Computed values

revPBE run on Zn3CdSe3Te [Cm, no. 8] finished: theoretical largest eigenvalue gap in the neighborhood of the Fermi level = 0.541 eV, theoretical ε(lowest unoccupied) − ε(highest occupied) = 0.541 eV
r²SCAN run on KH2PO3S [Cm, no. 8], neutral H-site vacancy (V(H)), 32-atom cell finished: theoretical largest eigenvalue gap in the neighborhood of the Fermi level = 4.964 eV, theoretical ε(lowest unoccupied) − ε(highest occupied) = 0.066 eV
PBE run on Al2CO [P-6m2, no. 187], Ti-for-Al substitution (Ti(Al)) (next to 3 C and 2 O), 1 in 16 finished: theoretical largest eigenvalue gap in the neighborhood of the Fermi level = 1.676 eV, theoretical ε(lowest unoccupied) − ε(highest occupied) = 0.000 eV
PBEsol run on AgLiP2S6 [C2, no. 5] finished: theoretical largest eigenvalue gap in the neighborhood of the Fermi level = 1.200 eV, theoretical ε(lowest unoccupied) − ε(highest occupied) = 1.200 eV
rSCAN run on molybdenite (MoS2) [P6_3/mmc, no. 194], Re-for-Mo substitution (Re(Mo)), 1 in 8 finished: theoretical largest eigenvalue gap in the neighborhood of the Fermi level = 0.641 eV, theoretical ε(lowest unoccupied) − ε(highest occupied) = 0.000 eV
PBEsol+D3(BJ) run on LiKSe [P4/nmm, no. 129], Cd-for-Li substitution (Cd(Li)), 1 in 16 (remark: doubtful: the moment doesn't fit the electron count, so bands are partly filled on this k-mesh) finished: theoretical largest eigenvalue gap in the neighborhood of the Fermi level = 2.058 eV, theoretical ε(lowest unoccupied) − ε(highest occupied) = 0.000 eV
r²SCAN run on InAlPSb [R3m], neutral P vacancy, 28-atom cell (remark: doubtful) finished: theoretical largest eigenvalue gap in the neighborhood of the Fermi level = 0.407 eV
HSE06 run on NbTaLi2O6 [R3, no. 146], Mo-for-Ta substitution (Mo(Ta)), 1 in 4 finished: theoretical largest eigenvalue gap in the neighborhood of the Fermi level = 3.158 eV, theoretical ε(lowest unoccupied) − ε(highest occupied) = 0.000 eV
PBEsol run on GaAl2PAs2 [P3m1], neutral As vacancy (next to 4 Al), 24-atom cell (remark: doubtful) finished: theoretical largest eigenvalue gap in the neighborhood of the Fermi level = 0.236 eV
r²SCAN+rVV10 run on AlGaB4N6 [Cm, no. 8], Sn-for-Al substitution (Sn(Al)), 1 in 6 finished: theoretical largest eigenvalue gap in the neighborhood of the Fermi level = 2.865 eV, theoretical ε(lowest unoccupied) − ε(highest occupied) = 0.601 eV
HSE06@PBE run on ordered Ga0.25Al0.75N [P-42m, no. 111], neutral Ga-site vacancy (V(Ga)), under -3% of biaxial strain in the (001) plane, 32-atom cell finished: theoretical largest eigenvalue gap in the neighborhood of the Fermi level = 2.391 eV, theoretical ε(lowest unoccupied) − ε(highest occupied) = 1.135 eV, net spin magnetic moment per cell = 3 Bohr magnetons, highest spin magnetic moment among all atomic sites = 0.223 Bohr magnetons; vs observed: Ga0.25Al0.75N (alloy, wurtzite, P63mc): band gap = 5.25 eV (film, 300 K, deep-UV photoluminescence)
HSE06@PBE run on Si2CO6 [C2, no. 5] finished: theoretical largest eigenvalue gap in the neighborhood of the Fermi level = 8.273 eV, theoretical ε(lowest unoccupied) − ε(highest occupied) = 8.273 eV
r²SCAN run on Ga3AlO6 [Cm], S substituting for O (site 2 of 6), 1 in 18 finished: theoretical largest eigenvalue gap in the neighborhood of the Fermi level = 2.026 eV, theoretical ε(lowest unoccupied) − ε(highest occupied) = 2.026 eV; vs observed: Al0.5Ga1.5O3 (alloy, monoclinic beta, C2/m): band gap = 5.15 eV (film, XPS energy loss onset)
HSE06 run on Ge2SiN4 [I-42d, no. 122] finished: theoretical largest eigenvalue gap in the neighborhood of the Fermi level = 4.220 eV, theoretical ε(lowest unoccupied) − ε(highest occupied) = 4.220 eV
PBEsol run on TiSiC2 [R3m], neutral Cu interstitial, under -1% of biaxial strain in the (0001) plane (on the ordered crystal's own axes), 64-atom cell finished: theoretical largest eigenvalue gap in the neighborhood of the Fermi level = 1.132 eV, theoretical ε(lowest unoccupied) − ε(highest occupied) = 0.000 eV
WC run on layered CoLiO2 [R-3m, no. 166], neutral Co-site vacancy (V(Co)), 28-atom cell finished: theoretical largest eigenvalue gap in the neighborhood of the Fermi level = 0.629 eV, theoretical ε(lowest unoccupied) − ε(highest occupied) = 0.221 eV
optB88-vdW run on AlAsO4 [I-4, no. 82], neutral antisite As on the Al sublattice (As(Al)), 30-atom cell finished: theoretical largest eigenvalue gap in the neighborhood of the Fermi level = 3.011 eV, theoretical ε(lowest unoccupied) − ε(highest occupied) = 3.011 eV
PBEsol run on Al3P2As [P3m1, no. 156], Sb-for-As substitution (Sb(As)), 1 in 4 finished: theoretical largest eigenvalue gap in the neighborhood of the Fermi level = 0.820 eV, theoretical ε(lowest unoccupied) − ε(highest occupied) = 0.820 eV
LDA run on ordered AlP0.5As0.5 [Pm, no. 6] finished: theoretical largest eigenvalue gap in the neighborhood of the Fermi level = 1.249 eV, theoretical ε(lowest unoccupied) − ε(highest occupied) = 1.249 eV
HSE03 run on InCu2ScO4 [P-3m1, no. 164], under -1% of biaxial strain in the (0001) plane finished: theoretical largest eigenvalue gap in the neighborhood of the Fermi level = 1.951 eV, theoretical ε(lowest unoccupied) − ε(highest occupied) = 1.951 eV
r²SCAN run on In3P2As [P3m1, no. 156], neutral Li interstitial defect (Li(i)), 24-atom cell finished: theoretical largest eigenvalue gap in the neighborhood of the Fermi level = 0.672 eV, theoretical ε(lowest unoccupied) − ε(highest occupied) = 0.000 eV
PBEsol run on Al2O3 [R-3, no. 148], Ge-for-Al substitution (Ge(Al)) (site 1 of 3), 6.25% Ge finished: theoretical largest eigenvalue gap in the neighborhood of the Fermi level = 3.594 eV, theoretical ε(lowest unoccupied) − ε(highest occupied) = 0.072 eV; vs observed: undoped Al2O3 (phase not stated): band gap = 8.8 eV
HSE06@PBE run on NbTaLa2O8 [C2, no. 5] finished: theoretical largest eigenvalue gap in the neighborhood of the Fermi level = 5.753 eV, theoretical ε(lowest unoccupied) − ε(highest occupied) = 5.753 eV
PBE run on InY2N3 [Immm, no. 71], neutral In-site vacancy (V(In)), 30-atom cell (remark: doubtful: the moment doesn't fit the electron count, so bands are partly filled on this k-mesh) finished: theoretical largest eigenvalue gap in the neighborhood of the Fermi level = 1.164 eV, theoretical ε(lowest unoccupied) − ε(highest occupied) = 0.000 eV
PBEsol+U run on ordered Ti0.5Hf0.5O2 [Pmma, no. 51], neutral Hf-site vacancy (V(Hf)), 24-atom cell finished: theoretical largest eigenvalue gap in the neighborhood of the Fermi level = 2.791 eV, theoretical ε(lowest unoccupied) − ε(highest occupied) = 0.082 eV; vs observed: Ti0.5Hf0.5O2 (orthorhombic, Pbcn): optical gap = 3.42 eV (nanostructure, nanocrystalline sputtered film, allowed indirect transition, optical transmission)
PBE0@PBE run on 2H-MoSe2, neutral Se-site vacancy (V(Se)), 24-atom cell finished: theoretical largest eigenvalue gap in the neighborhood of the Fermi level = 1.402 eV, theoretical ε(lowest unoccupied) − ε(highest occupied) = 1.402 eV; vs observed: undoped MoSe2 (2H, P63/mmc): band gap = 1.1 eV (indirect, bulk)
LDA run on Mo4S7Se [Cm], Cl substituting for S (site 2 of 7), 14.3% Cl finished: theoretical largest eigenvalue gap in the neighborhood of the Fermi level = 0.407 eV, theoretical ε(lowest unoccupied) − ε(highest occupied) = 0.000 eV
HSE06 run on SnSi4C5 [Cm], neutral C vacancy (site 3 of 5), 30-atom cell (remark: doubtful: the moment doesn't fit the electron count, so bands are partly filled on this k-mesh) finished: theoretical largest eigenvalue gap in the neighborhood of the Fermi level = 1.229 eV, theoretical ε(lowest unoccupied) − ε(highest occupied) = 0.000 eV, net spin magnetic moment per cell = 1.5 Bohr magnetons, highest spin magnetic moment among all atomic sites = 0.179 Bohr magnetons
PBEsol run on InAl5P3As3 [Cm, no. 8], Si-for-As substitution (Si(As)) (site 2 of 2), 11.1% Si finished: theoretical largest eigenvalue gap in the neighborhood of the Fermi level = 0.810 eV, theoretical ε(lowest unoccupied) − ε(highest occupied) = 0.000 eV
PBE0 run on Li2O [Fm-3m], neutral O vacancy, 48-atom cell (remark: doubtful) finished: theoretical largest eigenvalue gap in the neighborhood of the Fermi level = 3.951 eV; vs observed: undoped Li2O (Fm-3m): optical gap = 6.6 eV (optical absorption)
PBEsol run on BiSbTe3, Se-for-Te substitution (Se(Te)) (next to 2 Bi and 1 Sb) in a sheet, 1 in 12 finished: theoretical largest eigenvalue gap in the neighborhood of the Fermi level = 0.757 eV, theoretical ε(lowest unoccupied) − ε(highest occupied) = 0.757 eV
r²SCAN run on LaCl3 [P-3, no. 147], Br-for-Cl substitution (Br(Cl)), 1 in 18 finished: theoretical largest eigenvalue gap in the neighborhood of the Fermi level = 4.210 eV, theoretical ε(lowest unoccupied) − ε(highest occupied) = 4.210 eV; vs observed: undoped LaCl3 (P63/m): band gap = 7.0 eV